First-principles data

| Formula | Symmetry | Case | Functional | Remark | Result | experimental value |
|---|---|---|---|---|---|---|
| phenacite-type Ge3N4 | - | under 5 GPa pressure | OFR2 | - | theoretical VBM–CBM gap 2.28 eV | - |
| SrSn2 | Pnma, no. 62 | - | AM05 | - | average DOS within approximately ±0.4 eV of the Fermi level 0.330 states/eV per atom | - |
| TiO2(B) | C2/m | - | DFT (LDA) | - | theoretical smallest valence-to-conduction band gap at the same k-point 2.959 eV | TiO2 (anatase, I41/amd): smallest direct gap 3.5 eV |
| Cu3AsS4 | Pmn21 | +0.5% biaxial strain in the (100) plane | DFT-PBEsol | - | average DOS within approximately ±0.4 eV of the Fermi level 0.219 states/eV per atom; elastic strain energy 0.428 meV per atom; half-trace of the in-plane stress tensor (compression negative) 0.757 GPa | - |
| wurtzite GaN | - | +3% biaxial (10-10) strain at constant perpendicular cell length | PBE0 | - | theoretical smallest valence-to-conduction band gap at the same k-point 3.332 eV; elastic strain energy 28.87 meV per atom; half-trace of the in-plane stress tensor (compression negative) 12.77 GPa | unstrained GaN (wurtzite, P63mc): band gap 3.42 eV |
| Zr4PdAg | Cmmm, no. 65 | - | optPBE-vdW | - | average DOS within approximately ±0.2 eV of the Fermi level 0.531 states/eV per atom | - |
| In2Ga4AlP7 | Imm2 | - | DFT-HSE06 | - | theoretical VBM–CBM gap 2.07 eV | - |
| PtSe2O8 | C2/m, no. 12 | - | GW (G₀W₀@HSE06) | - | theoretical VBM–CBM gap 5.06 eV | - |
| Y2AlSi2 | Immm, no. 71 | - | DFT-HSE06 | - | E_f -0.81 eV atom⁻¹ | - |
| CIN | R3m | at 4 GPa | HSE06+D3 | without LO-TO splitting | highest-frequency Γ mode without LO–TO splitting 2314 cm⁻¹ | CIN (R3m) at ambient pressure: highest zone-centre phonon 2172 cm⁻¹ (78 K, Raman) |
| MgCu2Zn4 | I4/mmm, no. 139 | - | DFT-r2SCAN | - | mean atomic volume 14.2 Å3/atom | - |
| Na3Hg2In3Te8 | P-4, no. 81 | under 1.5 GPa pressure | DFT-PBEsol | - | theoretical smallest valence-to-conduction band gap at the same k-point 0.590 eV | - |
| HfNb2N | P4/nmm, no. 129 | - | DFT-PBEsol | - | E_f -0.89 eV atom⁻¹ | - |
| SrGe4O9 | C2 | - | rigid-ion Morse (force field) | - | mean atomic volume 13.2 Å3/atom | SrGe4O9 (P321): volume 12.60 Å³/atom (293 K, diffraction) |
| ordered Mg0.5Zn0.5O | C2/c, no. 15 | - | SevenNet-l3i5 (machine-learned potential) | - | mean atomic volume 11.1 Å3/atom | - |
| Zr2TiSSe5 | Cm | at 0.5 GPa | r²SCAN+D3(BJ) | - | a-axis length 13.65 Å; lattice parameter b 3.682 Å; c-axis length 8.741 Å; crystal density 5.155 g/cm3; mean nearest-neighbor separation 2.572 Å; shortest S nearest-neighbour distance 2.428 Å | - |
| CuC2N3 | Cmcm, no. 63 | biaxially strained by +1% in the (010) plane | HSE06+D3 | - | theoretical smallest valence-to-conduction band gap at the same k-point 4.090 eV; elastic strain energy 0.093 meV per atom; half-trace of the in-plane stress tensor (compression negative) 0.348 GPa | - |
| NiCu3In2 | P-3m1, no. 164 | biaxially strained by +2.4% in the (10-10) plane | BLYP | - | mean atomic volume 16.3 Å3/atom | - |
| HfScCu | P4/mmm, no. 123 | - | DFT-PBEsol | doubtful | phonon contribution to the basal-plane electrical resistivity at room temperature 121.7 micro-ohm cm; phonon-induced electrical resistivity in the c direction at room temperature 296.5 micro-ohm cm; electron-phonon coupling constant λ 1.858; electron MFP at room temperature 0.946 nm | - |
| Ba3MgN | Pm-3m, no. 221 | - | DFT-PBEsol | - | mean atomic volume 34.7 Å3/atom | - |
| NiSiO3 | R-3, no. 148 | -2.25% strain applied along the [0001] axis | DFT-r2SCAN | - | lowest optical phonon frequency at Γ (imaginary shown as negative) 216.0 cm⁻¹ | - |
| Pd2In3 | P-3m1 | +1% uniaxial strain along [11-20] | PET-OMat-S (machine-learned potential) | - | mean atomic volume 20.9 Å3/atom | - |
| ScLaZnIn | F-43m, no. 216 | - | DFT-PBEsol | - | average DOS within approximately ±0.2 eV of the Fermi level 0.908 states/eV per atom; ⟨vF⟩ 2.728 10⁵ m/s; shear modulus (VRH average) 29.25 GPa; Hill-averaged Young's modulus 76.10 GPa; stiffness matrix element C11 83.50 GPa; stiffness matrix element C12 53.76 GPa | - |
| CaN2Cl2 | C2/m, no. 12 | - | GW (G₀W₀@PBEsol) | - | theoretical VBM–CBM gap 9.53 eV | - |
| LuRbO2 | R-3m, no. 166 | - | DD-RSH-CAM | - | theoretical VBM–CBM gap 3.15 eV | - |
| KTaO3 | R-3, no. 148 | - | DFT-HSE06 | - | theoretical VBM–CBM gap 6.16 eV | KTaO3 (perovskite, Pm-3m): band gap 3.6 eV |
| Si2GeSn | Fmm2 | +0.5% uniaxial strain along [001] | OFR2 | - | mean atomic volume 25.2 Å3/atom | - |
| stannite-type Cu2HgSiTe4 | - | - | DFT-HSE06 | - | theoretical VBM–CBM gap 0.87 eV | - |
| Pb2Zn2S3Se | R3m, no. 160 | - | HLE16 | - | conduction-band effective mass 1.26 m_0 | - |
| LaFeCo2 | R-3m, no. 166 | - | DFT-PBEsol | - | longitudinal wave velocity of the polycrystalline aggregate 4.575 km/s; transverse elastic wave velocity in the polycrystal 2.334 km/s; elastic Debye temperature θD 303.3 K | - |
| Mg2YLu2In | P3m1 | - | DFT (LDA) | - | average DOS within approximately ±0.4 eV of the Fermi level 0.796 states/eV per atom; enthalpy of mixing ΔH_mix from the P-3m1 end members Mg2Y3In and Mg2Lu3In -1.398 meV per atom | - |
| AlBAs2 | P-4m2, no. 115 | - | DFT-PBEsol | doubtful | conduction-band effective mass 0.41 m_0 | - |